Computed values

| compound | symmetry | functional | formation enthalpy [eV per atom] | experiment |
|---|---|---|---|---|
| orthorhombic GeO6Si2 | P212121 | r2SCAN | -2.59 | - |
| tetragonal RbTe2 | I4/mmm | r2SCAN+rVV10 | -0.68 | - |
| tetragonal Cs2PbZn | P42/m | HSE06 | -0.12 | - |
| orthorhombic Ba2IrO3 | Immm | r2SCAN | -2.12 | - |
| YIn2O2 | R-3m | r2SCAN | -2.14 | - |
| W2OsN | P63/mmc | r2SCAN | -0.28 | - |
| Zr6BeAl3C8 | Pm | r2SCAN+rVV10 | -0.76 | - |
| PbPtSe | Pca21 | r2SCAN+rVV10 | -0.45 | - |
| hexagonal AgMg6Zn3 | P63mc | r2SCAN | -0.08 | - |
| monoclinic LaO4Ta | P21/c | r2SCAN | -3.52 | - |
| cubic AlNi2O4 | Fd-3m | r2SCAN | -1.86 | - |
| Au4Al3 | Im-3m | PBEsol | -0.34 | - |
| hexagonal B7BeZr4 | P-6m2 | r2SCAN | -0.94 | - |
| monoclinic Au3Co2FeO6 | C2/m | r2SCAN+U | -0.93 | - |
| hexagonal Al2GaKP4Sn | P63mc | r2SCAN+rVV10 | -0.55 | - |
| rhombohedral Ba2La2MgO12Ti3 | R-3 | r2SCAN | -3.49 | - |
| trigonal Al3Co2Mn5V2 | P-3m1 | r2SCAN | -0.34 | - |
| tetragonal Ge2O6Zr | P42/mnm | r2SCAN | -2.35 | - |
| monoclinic MgO8ThV2 | Pc | r2SCAN+U | -2.93 | - |
| pyrochlore Nd2O7Sn2 | - | r2SCAN | -2.79 | formation enthalpy = -3061 kJ/mol, or -2.884 eV/atom (drop solution calorimetry with the oxides' enthalpies) |
| LaPt4Ag | F-43m | r2SCAN | -0.79 | - |
| Ni15Ti4O24 | P-3m1 | r2SCAN+U | -1.79 | - |
| orthorhombic F13H8K3Mg7NaRb3 | Pmm2 | r2SCAN | -2.32 | - |
| monoclinic CaMgO4 | P21/c | r2SCAN+rVV10 | -2.04 | - |